Crystal; Space group; System; measured; Theory; Remark; net spin moment [μB per atom]
KMnCl3 (potassium manganese chloride); P21/m, No. 11; -; -; DFT-PBEsol; not the ground state; 1.00
PtCo5Mn6(001) slab; Immm, No. 71; 18.2 Å film; -; DFT-HSE06; -; 2.57
Mn4CaGe6(001) slab; I-42m, No. 121; 13.1 Å film; -; vdW-DF-C09; -; 0.66
Ag3Co4Ir(11-20) slab; P3m1, No. 156; 5.3 Å film; -; r2SCAN+rVV10; -; 1.06
Al2CeGe2(11-20) slab; P-3m1, No. 164; 8.5 Å film; -; DFT-r2SCAN; doubtful; 0.32
K2RuCl4Br2; I4/mmm; (101) surface, 11.4 Å film; -; DFT-HSE06; -; 0.22
V5S8 (pentavanadium octasulfide); C2/m, No. 12; -; -; DFT-HSE06; -; 0.69
CoRuMnSi; F-43m, No. 216; -; CoRuMnSi (alloy, Fm-3m): saturation moment per atom 0.98 μB (3 K, vibrating sample magnetometry); TM; -; 1.00
CoZnTe2O6; P21/c, No. 14; -; -; DFT-PBEsol; -; 0.30
double perovskite NiMnSc2O6(010) slab; -; 10.7 Å film; -; r2SCAN+rVV10; not the ground state; 0.50
AlPt2Ti; -; slab cut parallel to the (110) plane, about 8 Å thick, with Ga for the outermost Al; -; DFT-HSE06; -; 0.25
Fe3RuGa2; P1; -; -; DFT-PBEsol; doubtful: it relaxed to a cell whose proportions differ from the given one's by over 8%; 1.19
IrRuMnGe; F-43m, No. 216; -; -; PBEsol+SOC; -; 1.00
scheelite-type uranium(IV) silicate; -; -; -; HISS; -; 0.33
orthorhombic europium(III) fluoride(010) slab; -; 10.5 Å film; -; DFT-HSE06; -; 1.50
CoCrO4 (cobalt chromate); Cmcm, No. 63; -; -; HSE12s; -; 0.50